Calculated properties

r²SCAN run on Ca2TaPt3Ge4 (space group P-4m2) finished: elastic constant C44 = 22.8 GPa
r²SCAN + SOC run on TlCr(SO4)2 (space group C2/m) finished: m_orb(Cr) for M ∥ [−0.46 0.19 1] = -0.027 Bohr magnetons, m_orb(Cr) for M ∥ [1 −0.53 0.57] = -0.026 Bohr magnetons
r²SCAN run on MgIrGa (space group I4mm) finished: Ir quadrupolar coupling constant C_Q (absolute value) = 310 MHz, highest-frequency Ir NQR line = 155 MHz
r²SCAN run on Pd5AgAu2 (space group Pbam), 197Au Mössbauer spectrum finished: gold quadrupole splitting Δ = -0.20 mm/s, gold electric field gradient (V_zz) = -1.88 ×10²¹ V/m², asymmetry parameter of the electric field gradient at Au = 0.40
r²SCAN + SOC run on zinc monoselenide (space group R3m) finished: undoped conductivity σ along lattice vector a divided by scattering time τ at 900 K = 6.3e-05 ×10¹⁸ per Ω m s, σ_cc/τ at zero doping and T = 900 K = 6.8e-05 ×10¹⁸ per Ω m s
r²SCAN with HSE06 band edges run on KNaLaNbO5 (space group P4/nmm), W_Nb center finished: ZPL position for hole capture by a center of charge 0 = 4.23 eV, reorganisation energy λ for hole capture by a centre of charge 0 = 1.11 eV, average vibrational quantum for hole capture by a center of charge 0 = 76 meV, lower bound on the HR factor for hole capture at charge 0 = 14.7, classical activation energy for non-radiative capture of a hole by the defect with charge 0 = 2.18 eV, vertical emission energy for radiative hole capture by the 0 state = 3.12 eV
r²SCAN run on Al8SiO14 (space group Pmc21) (remark: signs depend on the cell's orientation) finished: linear electro-optic coefficient r33 = 0.18 pm/V
r²SCAN run on Si2(CN2)N2 (space group Aea2) (remark: signs depend on the cell's orientation) finished: nonlinear optical coefficient d31 = 0.55 pm/V, nonlinear optical coefficient d33 = -0.41 pm/V
r²SCAN run on 3C-carborundum (space group F-43m), neutral Vac_Si center, at the Si-rich extreme finished: formation energy before relaxation = 8.35 eV, total magnetic moment change ΔM = 0.0 Bohr magnetons
revTPSS run on SrCd2Sb2 (space group P-3m1) finished: lattice parameter a = 4.727 Å, unit-cell edge length c = 7.787 Å; vs experimental value: a = 4.709, c = 7.822 Å (diffraction)
r²SCAN+rVV10 with HSE06 band edges run on In7AlAs8 (space group F-43m), In_i center (remark: further charges may be stable) finished: unpaired electron number in the q = +3 state = 0.00, unpaired electron number in the q = +2 state = 1, unpaired electron number in the q = +1 state = 0.00
r²SCAN run on Ac2BiIrO8 (space group P-1) finished: iridium electric field gradient (V_zz) = -7.53 ×10²¹ V/m², asymmetry parameter of the electric field gradient at Ir = 0.63, Ir quadrupolar coupling constant C_Q (absolute value) = 149 MHz, highest-frequency Ir NQR line = 79.1 MHz